- Pb3Sn2S4Se in #160: optB88-vdW volume 26.6 Å³/atom
- MgZn2Te3 in #20: PET-OMat-S (machine-learned potential) formation energy from the elements -0.60 eV per atom
- RuFeO3 in #38: DFT-r2SCAN (remark: not the ground state; doubtful) formation energy from the elements -1.14 eV per atom
- ordered Cd0.8Zn0.2Se in #119: DFT-r2SCAN softest optical mode frequency at q = 0 (negative if unstable) 34.70 cm⁻¹
- Ga3Al2PSb4 in #160: DFT-PBEsol formation energy from the elements -0.13 eV per atom
- TiNbCN in P-3m1: PET-MAD-S 1.6 (machine-learned potential) bulk elastic modulus 255 GPa
- W2PbP in #35: r2SCAN+rVV10 calculated bandgap energy 0.00 eV
- NaFeS3 in #148: PET-MAD-S 1.6 (machine-learned potential) (remark: doubtful: it relaxed to a cell whose proportions differ from the given one's by over 8%) volume 18.7 Å³/atom
- Hf2NbC3 in #164, -0.8% uniaxial strain along [0001]: DFT-HSE06 softest optical mode frequency at q = 0 (negative if unstable) 122.5 cm⁻¹
- ordered In0.5Al0.5Sb in #160, +0.8% uniaxial strain along [11-20]: DFT-r2SCAN calculated minimum direct band gap 0.731 eV
- Y2LuCrO in #123, at 15 GPa: PBEsol+DMFT largest paramagnetic-state d-shell local moment at long times 4.108 μB, largest instantaneous d-shell magnetic moment 4.247 μB
- YTlSe2 in #166: DFT-HSE06 calculated bandgap energy 1.80 eV
- orthorhombic tridymite (SiO2) in C2221, -1% biaxial strain in the (001) plane: PET-OMat-S (machine-learned potential) volume 15.3 Å³/atom [experimental value: unstrained SiO2 (C2221): volume = 15.08 Å³/atom (diffraction)]
- cadmium germanium phosphide chalcopyrite, -0.5% biaxial strain in the (001) plane: DFT-PBEsol energy difference ΔE with respect to the unstrained lattice 0.342 meV/atom, avg. in-plane stress (+ = tension) -0.498 GPa
- Zn3SnO in #221: WC DOS within ~0.2 eV of EF 0.397 states/eV per atom
- LaFBr2 in #194, -0.75% uniaxial strain along [11-20]: r2SCAN+D3(BJ) volume 26.8 Å³/atom